First-principles data

monoclinic I2 Sn1 [C2/m], with the lattice vectors of CoI2 by rVV10 -> mean nearest-neighbour distance 2.967 Å, ⟨d⟩ from the Sn site to its 6 NNs 2.981 Å
B32 LiGa by DFT-PBEsol (remark: doubtful) -> mean nearest-neighbour distance 2.688 Å, length of lattice vector a 6.207 Å, ⟨d⟩ from the Ga site to its 8 NNs 2.688 Å [expt.: a = 6.195 Å (NaTl type, 300 K)]
galena (PbS) [Fm-3m] by PET-OMat-S (machine-learned potential) -> atomic volume 27 Å³/atom [expt.: volume 26.15 Å³/atom (diffraction)]
monoclinic Cl1 O3 Rb1 [P21/m] by DFT-PBEsol -> calculated direct gap E_g,dir 5.508 eV